{"formula": "Ba2FeUO6", "sg": "Fm-3m", "xc": "r2SCAN+U", "modulus of rigidity [GPa]": 73, "modulus of elasticity in tension [GPa]": 188}
{"formula": "BaCrN2", "sg": "Cmce", "xc": "r²SCAN", "modulus of rigidity [GPa]": 26, "modulus of elasticity in tension [GPa]": 71}
{"formula": "MgLi3Ge", "sg": "R3m", "xc": "r2SCAN+rVV10", "modulus of rigidity [GPa]": 28, "modulus of elasticity in tension [GPa]": 66}
{"formula": "ZrTiN2", "sg": "P4/mmm", "xc": "r²SCAN", "modulus of rigidity [GPa]": 172, "modulus of elasticity in tension [GPa]": 427}
{"formula": "LaBaSb", "sg": "I4/mmm", "xc": "r²SCAN", "modulus of rigidity [GPa]": 17, "modulus of elasticity in tension [GPa]": 43}
{"formula": "ScY2N3", "sg": "P-3m1", "xc": "r²SCAN", "modulus of rigidity [GPa]": 134, "modulus of elasticity in tension [GPa]": 322}
{"formula": "CuCoHf2Ge2", "sg": "P3m1", "xc": "r²SCAN", "modulus of rigidity [GPa]": 91, "modulus of elasticity in tension [GPa]": 227}
{"formula": "Cr2Ta2C3", "sg": "R-3m", "xc": "PBEsol", "modulus of rigidity [GPa]": 111, "modulus of elasticity in tension [GPa]": 295}
{"formula": "Mn5GeSi2", "sg": "Amm2", "xc": "r²SCAN", "modulus of rigidity [GPa]": 81, "modulus of elasticity in tension [GPa]": 204}
{"formula": "Nb3Ti5", "sg": "P4/mmm", "xc": "r²SCAN", "modulus of rigidity [GPa]": 20, "modulus of elasticity in tension [GPa]": 56}
{"formula": "RuV2N", "sg": "P63/mmc", "xc": "r²SCAN", "modulus of rigidity [GPa]": 143, "modulus of elasticity in tension [GPa]": 368}
{"formula": "GaZnCo", "sg": "P4/nmm", "xc": "r²SCAN", "modulus of rigidity [GPa]": 48, "modulus of elasticity in tension [GPa]": 130}
{"formula": "Co8H", "sg": "P-3m1", "xc": "r²SCAN", "modulus of rigidity [GPa]": 100, "modulus of elasticity in tension [GPa]": 259}
{"formula": "GaS2", "sg": "P-1", "xc": "r²SCAN", "modulus of rigidity [GPa]": 12, "modulus of elasticity in tension [GPa]": 29}
{"formula": "Sn4Sr", "sg": "Cmcm", "xc": "r²SCAN", "modulus of rigidity [GPa]": 18, "modulus of elasticity in tension [GPa]": 47}
{"formula": "Mn3Ir5", "sg": "Cmmm", "xc": "r²SCAN", "modulus of rigidity [GPa]": 156, "modulus of elasticity in tension [GPa]": 388}
{"formula": "Sc4C3", "sg": "I-43d", "xc": "r²SCAN", "modulus of rigidity [GPa]": 71, "modulus of elasticity in tension [GPa]": 177}
{"formula": "β-germanium telluride", "lab value": "GeTe (R3m): shear modulus 20 GPa (resonant ultrasound spectroscopy at room temperature), Young's modulus 50.9 GPa (resonant ultrasound spectroscopy at room temperature)", "xc": "r2SCAN+rVV10", "modulus of rigidity [GPa]": 48, "modulus of elasticity in tension [GPa]": 110}
{"formula": "Zn2BaO3", "sg": "Cmc21", "xc": "PBEsol", "modulus of rigidity [GPa]": 29, "modulus of elasticity in tension [GPa]": 79}
{"formula": "ThOs2SiC", "sg": "Cmcm", "xc": "r²SCAN", "modulus of rigidity [GPa]": 93, "modulus of elasticity in tension [GPa]": 245}
{"formula": "Zn3BeSe4", "sg": "I-42m", "xc": "r2SCAN+rVV10", "modulus of rigidity [GPa]": 35, "modulus of elasticity in tension [GPa]": 90}
{"formula": "ZrTiCo", "sg": "Imma", "xc": "r²SCAN", "modulus of rigidity [GPa]": 69, "modulus of elasticity in tension [GPa]": 174}
{"formula": "InRh2As", "sg": "P21", "xc": "r2SCAN+rVV10", "modulus of rigidity [GPa]": 46, "modulus of elasticity in tension [GPa]": 124}
{"formula": "sodium dihydrogen phosphide", "sg": "C2/c", "xc": "r2SCAN+rVV10", "modulus of rigidity [GPa]": 8, "modulus of elasticity in tension [GPa]": 22}